- Ti3PdSi4 in Pm, +1% biaxial strain in the (001) plane: DFT (r2SCAN) calculated band-gap energy 0.0 eV
- ZrI<sub>4</sub> in No. 215, biaxial ε<sub>∥</sub> = +1%, (001) plane: PBE0@PBE calculated band-gap energy 4.4 eV
- TiSnS<sub>4</sub> in No. 10: rVV10 calculated band-gap energy 0.0 eV
- NaLaVO<sub>4</sub> in No. 107, ferromagnetic: DFT (LDA) calculated band-gap energy 0.0 eV
- 24R-SiC in R3m, +3% biaxial strain in the (0001) plane, other dimensions held: vdW-DF calculated band-gap energy 1.9 eV; vs experiment: unstrained SiC (24R, R3m): band gap = 2.73 eV
- orthorhombic TiNiSi in No. 62: DFT (LDA) calculated band-gap energy 0.0 eV
- CuHP<sub>2</sub>O<sub>6</sub> in No. 155: PBE+D3(BJ) calculated band-gap energy 0.0 eV
- ScB<sub>3</sub>N<sub>4</sub> in No. 12, using the GaB<sub>3</sub>N<sub>4</sub> cell parameters: rev-vdW-DF2 calculated band-gap energy 0.0 eV
- TiPdSi<sub>2</sub> in No. 11, pressurized to 3 GPa: DFT (PBE) calculated band-gap energy 0.0 eV
- ordered Al<sub>0.5</sub>Ga<sub>0.5</sub>Sb in No. 156: DFT (PBE) (remark: doubtful: the gap is so narrow that the bands may be crossed or inverted) calculated band-gap energy 0.1 eV
- ordered InP<sub>0.4</sub>As<sub>0.6</sub> in No. 44: DFT (r2SCAN) calculated band-gap energy 0.4 eV; vs experiment: InP0.4As0.6 (alloy, F-43m): band gap = 0.79 eV (film, 77 K, photoluminescence)
- Al5P3As2 in I-4m2, -0.75% biaxial strain in the (110) plane: rSCAN calculated band-gap energy 1.7 eV
- SiO<sub>2</sub> in No. 15: HSE06@PBE calculated band-gap energy 7.4 eV; vs experiment: SiO2 (phase not stated): band gap = 9.0 eV (300 K)
- rutile (TiO<sub>2</sub>), +2% [001] uniaxial strain: GW (G0W0@LDA) calculated band-gap energy 3.1 eV; vs experiment: unstrained TiO2 (rutile, P42/mnm): band gap = 3.0 eV
- Ti<sub>4</sub>S<sub>5</sub>TeSe<sub>2</sub> in No. 8, using the Sn<sub>4</sub>S<sub>5</sub>TeSe<sub>2</sub> cell parameters: HSEsol (remark: doubtful: a control may not isolate what it is meant to, or may not be quite as described) calculated band-gap energy 0.6 eV
- w-BN in No. 186, shear strain of +3.38% between the [1-100] and [11-20] directions: WC calculated band-gap energy 4.9 eV; vs experiment: unstrained BN (phase not stated): band gap = 6.4 eV (300 K, indirect)
- ZnCl<sub>2</sub>, two-dimensional crystal, using the NiCl<sub>2</sub> cell parameters: DFT (PBE) calculated band-gap energy 4.6 eV
- SnMoTe<sub>4</sub>, two-dimensional crystal: hybrid DFT (HSE06) calculated band-gap energy 0.0 eV
- Ti<sub>3</sub>GeO<sub>8</sub> in No. 156: DFT (PBEsol) calculated band-gap energy 3.5 eV
- BaPdS<sub>2</sub> in No. 74: DFT (PBE) calculated band-gap energy 0.1 eV
- GeSnSSe in No. 160, biaxial ε<sub>∥</sub> = +1%, (0001) plane: hybrid DFT (HSE06) calculated band-gap energy 0.3 eV
- InGaPAs in No. 31, biaxial ε<sub>∥</sub> = -1%, (001) plane: PBEsol+D3(BJ) calculated band-gap energy 0.3 eV
- LiSbS3 in R3c: HSE06@PBE calculated band-gap energy 1.0 eV
- WMoS2Te2 in P-6m2, +5.4% shear strain between [11-20] and [1-100]: LAK calculated band-gap energy 0.0 eV
- InBiOTe in No. 129, using the AgBiOTe cell parameters: PBE+D4 calculated band-gap energy 0.0 eV
- Ru<sub>4</sub>IrCu<sub>3</sub>Al<sub>6</sub> in No. 38, shear strain of +1.5% between the [001] and [010] directions: DFT (PBEsol) calculated band-gap energy 0.0 eV
- Ce<sub>2</sub>TiO<sub>6</sub> in No. 164: TPSS calculated band-gap energy 1.2 eV
- Ba2ZrSnO6 in Fm-3m, +1.5% uniaxial strain along [111]: DFT (PBE) calculated band-gap energy 3.6 eV; vs experiment: unstrained BaZr0.5Sn0.5O3 (alloy, Pm-3m): band gap = 4.2 eV (UV-vis diffuse reflectance at room temperature)
- GaAlO<sub>3</sub> in No. 155, +3.6% [0001] uniaxial strain: GLLB-SC calculated band-gap energy 6.0 eV; vs experiment: GaAlO3 (alloy, R-3c): band gap = 6.45 eV (film, XPS energy-loss onset)
- BaCaTi<sub>2</sub>O<sub>6</sub> in No. 123, shear strain of +6.75% between the [110] and [001] directions: DFT (r2SCAN) calculated band-gap energy 2.1 eV
- InGaO3 in C2/m, at 8 GPa: HSE06@PBE calculated band-gap energy 3.4 eV; vs experiment: InGaO3 (β-Ga2O3 type, C2/m) at ambient pressure: band gap = 3.3 eV (approximate)
- ordered Al<sub>0.5</sub>Ga<sub>0.5</sub>N in No. 156: GW (G0W0@PBE) calculated band-gap energy 4.3 eV